First-principles data

| compound | space group | case | functional | remark | result | experiment |
|---|---|---|---|---|---|---|
| Sn2CSiO8 | Cmmm, #65 | - | SevenNet-0 (machine-learned potential) | - | K0 90 GPa | - |
| Ta5NbN6 | Pmm2, #25 | - | r²SCAN | - | enthalpy of formation -1.36 eV per atom | - |
| YInS2Cl2 | - | sheet | GLLB-SC | - | electron effective mass m* 0.67 mₑ | - |
| 3R-MoSSe | R3m, #160 | uniaxially strained by +1% along [11-20] | PBE+D3(BJ) | - | min. optical phonon freq. at Γ (imag. as negative) 205.2 cm⁻¹; ε∞ (isotropic average) 14.17; directionally averaged long-wavelength refractive index 3.764 | - |
| V2GeO2 | - | nanosheet | optB88-vdW | - | average DOS within approximately ±0.2 eV of the Fermi level 0.649 states/eV per atom; spin polarization ratio near the Fermi energy 42.45 %; highest spin magnetic moment among all atomic sites 1.540 Bohr magnetons | - |
| Gd2Ti2O5S2 | I4/mmm, #139 | - | PBE+U | - | magnetic moment per atom 0.00 μB/atom | - |
| Mg2Pb | Fm-3m, #225 | uniaxially strained by -1% along [110] | PBEsol | - | min. optical phonon freq. at Γ (imag. as negative) 172.0 cm⁻¹ | - |
| Hf2Ti2NbN5 | Cm, #8 | - | MACE-MPA-0 (machine-learned potential) | - | min. optical phonon freq. at Γ (imag. as negative) 99.19 cm⁻¹ | - |
| Ga3AlAsSb3 | R3m, #160 | +3% isotropic strain within the (0001) plane | PBEsol | - | strain energy 17.52 meV/atom; half-trace of the in-plane stress tensor (compression negative) 3.349 GPa | - |
| B2 IrAl | Pm-3m, #221 | 2 GPa | revTPSS | - | average Fermi velocity 4.114 10⁵ m/s | - |
| Ag3Sn | P-6m2 | at 5 GPa | LDA | - | average DOS within approximately ±0.2 eV of the Fermi level 0.260 states/eV per atom; average Fermi velocity 12.35 10⁵ m/s | - |
| SnO2 | P6_222, #180 | - | r²SCAN | doubtful: it includes the strain energy of another functional's geometry | enthalpy of formation -1.42 eV per atom | SnO2 (rutile, P42/mnm): formation enthalpy = -138.8 kcal/mol |
| GeSiO4 | Fmmm | - | PBE | - | atomic volume 19.7 Å³/atom | - |
| Co2PtNi2 | R-3m, #166 | - | PBEsol | - | unit cell dimension a 2.571 Å; lattice constant c 30.54 Å; density 12.26 g/cm^3; mean NN distance 2.455 Å; shortest Pt nearest-neighbour distance 2.571 Å; first-shell Pt bond distance (max.) 2.638 Å | - |
| PtNi3Si4 | R3 | at 12 GPa | LDA | - | unit cell dimension a 6.368 Å; lattice constant c 7.679 Å; density 8.931 g/cm^3; mean NN distance 2.309 Å; shortest Ni nearest-neighbour distance 2.287 Å; first-shell Ni bond distance (max.) 2.879 Å | - |
| ZrCuPb | P63/mmc | +1.2% biaxial strain in the (0001) plane | rev-vdW-DF2 | - | calculated E_gap 0.00 eV | - |
| Ru | Fm-3m, #225 | - | SevenNet-0 (machine-learned potential) | - | K0 273 GPa | Ru (hcp, P63/mmc): bulk modulus = 319.1 GPa (powder, 300 K, XRD compression curve to 151 GPa) |
| V6GaSi | Pm-3, #200 | -4.5% (001) biaxial strain, out-of-plane dimension fixed | PBE | - | average DOS within approximately ±0.2 eV of the Fermi level 1.317 states/eV per atom | - |
| Ca2FeTaO6 | I4/m, #87 | - | PET-OMat-S (machine-learned potential) | not the ground state; without LO-TO splitting | ω_max(Γ) 825 cm⁻¹ | - |
| LuYO3 | P3m1 | - | AM05 | - | electron effective mass m* 0.46 mₑ | - |
| LuScO3 | R3m, #160 | - | PET-OMat-S (machine-learned potential) | without LO-TO splitting | ω_max(Γ) 607 cm⁻¹ | - |
| CaPd2Si2 | I4/mmm, #139 | 6 GPa | LDA | - | atomic volume 15.9 Å³/atom | - |
| CuCdSn2O4 | Amm2 | - | PBE | - | calculated E_gap 0.00 eV | - |
| Ag2PdSn | P4/nmm, #129 | - | PET-OMat-S (machine-learned potential) | - | min. optical phonon freq. at Γ (imag. as negative) 51.39 cm⁻¹ | - |
| Al5PAs4 | R3m | - | revTPSS | doubtful: it includes the strain energy of another functional's geometry | enthalpy of formation -0.48 eV per atom | - |
| Zn2PCl | P3m1, #156 | - | HSE06 | - | calculated E_gap 0.43 eV | - |
| rock-salt MgS | Fm-3m, #225 | - | HSE06@PBE | - | calculated smallest direct gap 4.738 eV | - |
| TiMoAl4 | Amm2, #38 | -2% isotropic strain within the (010) plane | EAM (force field) | doubtful: it relaxed to a cell whose proportions differ from the given one's by over 8% | atomic volume 16.9 Å³/atom | - |
| Ba2BiTaO6 | R-3 | +1.6% biaxial strain in the (0001) plane, other dimensions held | r²SCAN | - | electron effective mass m* 0.52 mₑ | - |
| TiSn2SiO8 | P3m1, #156 | 3 GPa | PBEsol | - | unit cell dimension a 5.813 Å; lattice constant c 9.687 Å; density 2.585 g/cm^3; mean NN distance 1.722 Å; shortest Ti nearest-neighbour distance 1.760 Å; first-shell Ti bond distance (max.) 1.788 Å | - |
| h-BN | - | uniaxially strained by -0.8% along [11-20] | GFN1-xTB (tight binding) | - | calculated E_gap 3.37 eV | unstrained BN (hexagonal, P63/mmc): band gap = 5.95 eV |
| Co3NiSi4 | R3, #146 | -2% isotropic strain within the (11-20) plane | PET-OMAD-S (machine-learned potential) | - | strain energy 11.33 meV/atom; half-trace of the in-plane stress tensor (compression negative) -8.736 GPa | - |